DFT results

Crystal, Space group, Case, Theory, Remark, Result, experiment
Ag4 Br1 Cl5 Hg2, P3m1, -, PET-OMAD-S (machine-learned potential), without LO-TO splitting, ω_max(Γ) 205 cm-1, -
Al4 As3 Sb1, Cm, +3% biaxial strain in the (010) plane, PBEsol, -, m_e* 0.09 m_e, -
Ga4PAs3, P3m1, -, PET-OMat-S (machine-learned potential), -, enthalpy of formation -0.34 eV/atom, -
BiPTe2, P3m1, -, r2SCAN+rVV10, -, volume per atom 29.0 Å^3/atom, -
Mo1 S2 Te2 W1, -, sheet, LDA, doubtful, IP 4.58 eV, -
WZ indium arsenide, -, -, GFN1-xTB (tight binding), without LO-TO splitting, ω_max(Γ) 232 cm-1, "InAs (P63mc): highest zone-centre phonon = 217.2 cm⁻¹ (nanostructure, 78 K, Raman scattering)"
Nb1 O4 Ti1, Cmmm, -1.5% uniaxial strain along [100], PBEsol, -, electronic DOS in a window of about ±0.2 eV centered on the Fermi energy 0.578 states/eV per atom; strain-induced change in total energy 3.702 meV atom⁻¹; tension-positive uniaxial stress -7.084 GPa, -
TiC, R3m, -, GFN1-xTB (tight binding), doubtful: it relaxed to a cell whose proportions differ from the given one's by over 8%, volume per atom 12.6 Å^3/atom, TiC (Fm-3m): volume = 10.13 Å³/atom (diffraction)